Within LDA, Ga₅AlP₅As [Cm, monoclinic] (under 1 GPa) is found to have a volume of 20.0 Å³/atom. Within PET-OMat-S (machine-learned potential), TaW2O8 [Amm2] (+1.6% uniaxial strain along [010]) is found to have a volume of 12.3 Å³/atom. LiOsCa2O6 [Fm-3m] was studied in MACE-MPA-0 (machine-learned potential), where its volume equals 11.6 Å³/atom. SnSiS₄ [P2, monoclinic] was studied in PBE+D3(BJ), where its volume equals 23.8 Å³/atom. Within PET-OMAD-S (machine-learned potential), the Pd-Ni-Ag-In compound PdNi₆AgIn₄ [Pmm2, orthorhombic] ((001) biaxial strain, ε = +1.5%) is found to have a volume of 16.4 Å³/atom. Within PBEsol, the Nb-Ta compound NbTa [Pm3̄m, cubic] is found to have a volume of 17.6 Å³/atom. Within GFN1-xTB (tight binding), InGaAlP₃ (indium gallium aluminum phosphide) [P3m1, trigonal] is found to have a volume of 23.1 Å³/atom. zinc-blende GeC [F4̄3m, cubic] was studied in SCAN, where its volume equals 12.0 Å³/atom. Ti₃PtSi₄ (titanium platinum silicide) [Pm, monoclinic] ((001) biaxial strain, ε = -1%) was studied in PET-OMAD-S (machine-learned potential), where its volume equals 14.3 Å³/atom. Within r2SCAN, Li₂HN [R3m, rhombohedral] is found to have a volume of 8.2 Å³/atom. Within PBEsol, TiNbSi₄ (titanium niobium silicide) [F222, orthorhombic] (uniaxial [100] strain of +1.6%) is found to have a volume of 14.2 Å³/atom. CsErSe₄ (cesium erbium selenide) [P4/nbm, tetragonal] (uniaxial [001] strain of -1.6%) was studied in SevenNet-l3i5 (machine-learned potential) (remark: not the ground state), where its volume equals 29.8 Å³/atom. Within PBE, HfSi₅Ge₆ [Cm, monoclinic] is found to have a volume of 23.2 Å³/atom. Al₃B₅C [Amm2, orthorhombic] ((001) biaxial strain, ε = +3%) was studied in PET-OMAD-S (machine-learned potential), where its volume equals 8.9 Å³/atom. Within PBEsol, Hf₂MoCN₂ [P3m1, trigonal] is found to have a volume of 11.1 Å³/atom. Measurements on NiFe (P4/mmm) find a volume of 11.49 Å³/atom (diffraction). the Ni-Fe compound NiFe [Cm, monoclinic] was studied in PET-OMat-S (machine-learned potential), where its volume equals 11.2 Å³/atom. Ba₂BiNbO₆ (barium bismuth niobium oxide) [P4/mmm, tetragonal] (under 1.5 GPa) was studied in WC, where its volume equals 15.6 Å³/atom. In₃GaN₄ (indium gallium nitride) [P3m1, trigonal] ((0001) biaxial strain, ε = +2%) was studied in CHGNet 0.3.0 (machine-learned potential), where its volume equals 15.3 Å³/atom. WMoN₂ (tungsten molybdenum nitride) [P3m1, trigonal] (P3m1 chemical order, 12% hetero-pairs) was studied in PET-OMAD-S (machine-learned potential), where its volume equals 9.9 Å³/atom. Hf₄CN [I4̄m2, tetragonal] ((001) biaxial strain, ε = -1.5%) was studied in PET-OMat-S (machine-learned potential), where its volume equals 15.9 Å³/atom. Experiment gives unstrained BiBr3 (C2/m) a volume of 36.37 Å³/atom (diffraction). BiBr₃ (bismuth bromide) [P6₃22, hexagonal] ((0001) biaxial strain, ε = -4.5%) was studied in rev-vdW-DF2, where its volume equals 32.7 Å³/atom. TlBiSe₂ (thallium bismuth selenide) [R3̄m, rhombohedral] was studied in PBEsol, where its volume equals 28.8 Å³/atom. Within PBE, Nb3VCN3 [Pmm2] (+2% uniaxial strain along [010]) is found to have a volume of 10.6 Å³/atom. CsLuC₂O₆ [C2/c, monoclinic] (uniaxial [100] strain of -1%) was studied in PBEsol, where its volume equals 15.0 Å³/atom. Within PBEsol, the Sn-Ga compound Sn₅Ga₃ [R3̄m, rhombohedral] is found to have a volume of 23.7 Å³/atom. Within PET-OMat-S (machine-learned potential), LiCo2O4 [Imma] (remark: not the ground state) is found to have a volume of 9.4 Å³/atom. Hf3ZrN2 [Amm2] (at 5 GPa) was studied in AM05, where its volume equals 14.9 Å³/atom. Ga2SbCl [P-6m2] (at 2 GPa) was studied in LDA, where its volume equals 22.8 Å³/atom. TaSbO₅ [Cmcm, orthorhombic] was studied in PBEsol, where its volume equals 18.4 Å³/atom. Experimentally, unstrained GeBi2Te4 (R-3m) has a volume of 29.61 Å³/atom (diffraction). Within GFN1-xTB (tight binding), GeBi2Te4 [R-3m] (-2% biaxial strain in the (0001) plane) is found to have a volume of 27.9 Å³/atom. Within PBEsol, orthorhombic LaLuO₃ (uniaxial [001] strain of +2%) is found to have a volume of 14.5 Å³/atom. BiSb3Se3Te3 [R3m] (+2.4% biaxial strain in the (001) plane) was studied in PBE+D3(BJ), where its volume equals 29.8 Å³/atom.